Calculated properties

[HSE06] BiGaTeO6 [P-31c]: computed E_g^dir = 3.94 eV, computed band gap in the presence of spin-orbit coupling = 3.07 eV [experiment: BiGaTeO6 (P312): band gap 3.49 eV (298 K, UV-vis diffuse reflectance)]
[r2SCAN+rVV10] Ti3C2S [P63/mmc]: E_form = -1.32 eV per atom
[r2SCAN+U] Ag₂Ba₄O₇ [P2₁/c]: four-phonon scattering fraction for heat-carrying modes at room temperature from the Boltzmann transport equation with r2SCAN+U = 14.0 %
[DD-r2SCANH with spin-orbit coupling] Ga₂K₂Sb₂O₇ [P-3]: E_g^dir − E_g (DD-r2SCANH) = 0.32 eV
[r2SCAN, with HSE06's ε∞] Ta₄Li₃O₁₂ [P1]: highest zone-centre phonon wavenumber with the longitudinal-optical (LO) correction = 939 cm^-1, negative-permittivity bandwidth in the 770–1250 cm⁻¹ range = 48.7 cm^-1
[r2SCAN+rVV10] ZnMgTeS(01-18) [R3m]: surface energy per unit area = 0.53 J/m2
[r2SCAN] InCu₂Pr [Fm-3m]: E_form = -0.31 eV per atom
[r2SCAN] CoBa₃O₅ [P4/ncc]: calculated density = 5.90 g/cm^3, signed distance to the hull of all other phases (positive above) = -13 meV atom⁻¹, cohesive energy = 5.17 eV per atom
[HSE06] wolframite-type TaInO₄: computed E_g^dir = 5.49 eV, computed band gap in the presence of spin-orbit coupling = 5.31 eV
[r2SCANh] scheelite-type SrMoO4 [I41/a]: computed E_g^dir = 5.09 eV, computed band gap in the presence of spin-orbit coupling = 5.08 eV, calculated density = 4.71 g/cm^3, signed distance to the hull of all other phases (positive above) = -262 meV atom⁻¹ [experiment: density 4.662 g/cm³ (scheelite)]
[HSE06] Ca6HfO8 [Fm-3m]: computed E_g^dir = 5.85 eV, computed band gap in the presence of spin-orbit coupling = 5.80 eV, calculated density = 4.19 g/cm^3, signed distance to the hull of all other phases (positive above) = 3 meV atom⁻¹
[r2SCAN+rVV10 with independent particles and HSE06's gap] TiCu₄Se₄ [I-42m]: difference in optical absorption threshold between polarizations = 0.00 eV, independent-particle electronic dielectric constant = 9.15, photovoltaic efficiency limit for an absorber thickness of 500 nm = 10.7 %, optical absorption coefficient α at 589 nm = 0.00 per μm
[r2SCAN, from the Fermi surface] NbNiB2 [Pnma]: mean plasma frequency = 2.92 eV
[HSE06] Cu₂S [P4₃2₁2]: computed E_g^dir = 1.56 eV, calculated density = 5.83 g/cm^3, signed distance to the hull of all other phases (positive above) = 20 meV atom⁻¹ [experiment: density 5.93 g/cm³ (tetragonal, quenched high-pressure form, specific gravity); Cu2S (γ): smallest direct gap 1.7 eV (film, 300 K, transmission and reflection)]
[strained cells' stresses (r2SCAN)] In2MoO6 [P42/mnm]: input longitudinal modulus for the AMSET calculation = 288 GPa
[r2SCAN] AcNaS₂ [R-3m], temperature: 300: lattice thermal conductivity along the most conductive direction at room temperature (BTE, r2SCAN) = 2.48 W/m-K, directionally averaged lattice thermal conductivity κ_l at room temperature for a monoisotopic composition (Peierls–Boltzmann equation, r2SCAN) = 2.04 W/m-K, Γ_4ph/Γ_total of heat-carrying phonons (r2SCAN, 300 K) = 13.6 %, cutoff MFP giving half of the total lattice thermal conductivity at room temperature by the BTE with the r2SCAN meta-GGA = 16.6 nm, r2SCAN phonon thermal conductivity in the a direction at room temperature from Boltzmann transport theory = 2.48 W/m-K, κ_lat,b (300 K, BTE, r2SCAN) = 2.48 W/m-K